Computed values

- Cr5Fe [Cmmm]: r²SCAN unscreened plasma energy of the conduction electrons 2.36 eV, smallest principal Drude plasma energy ħω_p 2.18 eV, ħω of the lowest plasmon 15.96 eV, solar absorptance of an opaque sample 45 %, T_lum (film thickness 10 nm) 13 %, energy width ΔE of the hyperbolic window 0.00 eV
- Tl3OsCl7 [Cm]: r2SCAN+rVV10 shifted to the HSE06 gap RI (long-wavelength limit) 2.20, high-frequency dielectric constant 4.83, refractive index n (λ = 589 nm) 2.37, double refraction at long wavelengths 0.136, birefringence at 589 nm 0.526, photon energy at which the direct absorption coefficient reaches 1 μm⁻¹ 1.38 eV
- Sb2O2Se [I4/mmm]: HSE calculated minimum vertical gap between the valence and conduction bands 1.55 eV, bandgap calculated with spin–orbit coupling (SOC) 0.53 eV, calculated min. direct gap (incl. SOC) 1.50 eV
- Ti4Fe3Cu [P4/mmm]: r²SCAN plasma energy 4.16 eV, root mean square (RMS) electron velocity on the Fermi surface 3.53 ×10⁵ m/s, interconnect figure of merit ρλ 11.4 ×10⁻¹⁶ Ω m², lowest free-carrier plasma energy 3.70 eV, ωp,max 4.37 eV, ρλ product along the best axis 10.1 ×10⁻¹⁶ Ω m²
- CsPaSe2Cl [P21/m]: HSE calculated minimum vertical gap between the valence and conduction bands 2.36 eV
- Mg3Ti2VN6 [P-1]: r²SCAN net magnetic moment μ 0.00 μB/atom
- PtCuAu [I4mm]: r²SCAN average atomic basin volume of platinum from Bader analysis 17.0 Å³, average atomic basin volume of copper from Bader analysis 10.3 Å³, average atomic basin volume of gold from Bader analysis 16.9 Å³
- Ca2YCu9 [P63/mmc]: r²SCAN (ρλ)_max (worst transport axis) 19.2 ×10⁻¹⁶ Ω m²
- FeGeSbO6 [P-31c]: r2SCAN+U modulus of rigidity 104 GPa, Young's modulus of elasticity 264 GPa, transverse contraction ratio 0.28, density 6.09 g/cc, bulk modulus 191 GPa, elastic anisotropy (universal index) 0.15
- Ca2LaTaO6 [R-3]: r²SCAN minimum tantalum–oxygen bond distance d_min 2.00 Å, minimum calcium–oxygen bond distance d_min 2.32 Å, minimum lanthanum–oxygen bond distance d_min 2.41 Å
- Ba2Au3ZnBi4 [P-4m2]: r2SCAN+rVV10 average partial charge on barium by Bader partitioning 1.34 e, average partial charge on gold by Bader partitioning -0.81 e, average partial charge on zinc by Bader partitioning 0.07 e, average partial charge on bismuth by Bader partitioning -0.08 e
- Ca5Ga9 [Cmcm]: r²SCAN calcium 3d density of states at the Fermi energy per eV per calcium atom 0.19, gallium 4s density of states at the Fermi energy per eV per gallium atom 0.026, gallium 4p density of states at the Fermi energy per eV per gallium atom 0.19
- ZrBi2 [Pnnm]: r2SCAN+rVV10 (remark: metallic, and in good metals electrons carry most of the heat) ratio of bulk modulus to shear modulus 1.76, longitudinal sound velocity 3.61 km s⁻¹, transverse speed of sound 2.05 km s⁻¹, average speed of sound 2.28 km s⁻¹, Debye temperature (ΘD) 227 K, minimum phonon thermal conductivity 0.48 W/(m K)
- Na2MgUS4 [P2/m]: r²SCAN U local moment 1.90 Bohr magnetons
- NaFeP2O6F2 [P21/c]: r2SCAN+U modulus of rigidity 28.7 GPa, Young's modulus of elasticity 73.6 GPa, transverse contraction ratio 0.28, density 3.08 g/cc, bulk modulus 48.9 GPa, elastic anisotropy (universal index) 1.8
- Rb2NaInO3 [Cmme]: r2SCAN shifted to the HSE06 gap RI (long-wavelength limit) 1.75, high-frequency dielectric constant 3.06, refractive index n (λ = 589 nm) 1.80, double refraction at long wavelengths 0.026, birefringence at 589 nm 0.030, Abbe number (νd) 17
- BiCdSe2I [C2/m]: GW (G₀W₀@r2SCAN) calculated minimum vertical gap between the valence and conduction bands 2.18 eV, quasiparticle renormalization factor Z at the VBM 0.76, quasiparticle weight at the conduction band minimum 0.79, bandgap calculated with spin–orbit coupling (SOC) 1.72 eV, calculated min. direct gap (incl. SOC) 1.77 eV
- K2Mn(SeO3)2 [R-3m]: r2SCAN+U elastic constant C11 122 GPa, elastic constant C12 45.8 GPa, elastic constant C13 22.9 GPa, elastic constant C33 79.6 GPa, elastic constant C44 13.8 GPa, elastic constant C14 -0.2 GPa
- Ca5PdIn4 [P4/mmm]: r²SCAN average atomic basin volume of calcium from Bader analysis 15.1 Å³, average atomic basin volume of palladium from Bader analysis 33.8 Å³, average atomic basin volume of indium from Bader analysis 39.6 Å³
- Sc2GaC [P63/mmc]: r²SCAN scandium electric field gradient (Vzz) 0.92 ×10²¹ V/m², Sc-site field-gradient asymmetry parameter 0.00, magnitude of e²qQ/h at the Sc site 4.90 MHz, highest Sc NQR frequency 1.05 MHz, gallium electric field gradient (Vzz) -20.3 ×10²¹ V/m², Ga-site field-gradient asymmetry parameter 0.00
- NiPdZnGa [P4mm]: r²SCAN (ρλ)_max (worst transport axis) 8.45 ×10⁻¹⁶ Ω m²
- Hf3ZrBi2As2 [P3m1]: r²SCAN density of states at the Fermi level with spin-orbit coupling 0.24 per eV per atom
- CrSnF4 [I41md]: r2SCAN+U chromium electric field gradient (Vzz) 8.35 ×10²¹ V/m², Cr-site field-gradient asymmetry parameter 0.03, magnitude of e²qQ/h at the Cr site 30.3 MHz, highest Cr NQR frequency 15.1 MHz, tin electric field gradient (Vzz) 6.65 ×10²¹ V/m², Sn-site field-gradient asymmetry parameter 0.96
- cubic LaAlO3 [Pm-3m]: r2SCAN shifted to the HSE06 gap RI (long-wavelength limit) 2.04, high-frequency dielectric constant 4.14, refractive index n (λ = 589 nm) 2.07, Abbe number (νd) 43, photon energy at which the direct absorption coefficient reaches 1 μm⁻¹ 5.83 eV, calculated absorption onset energy minus bandgap 0.97 eV; vs measured: LaAlO3 (R-3c): refractive index = 2 (at 1240 nm, spectroscopic ellipsometry); LaAlO3 (phase not stated): electronic permittivity = 4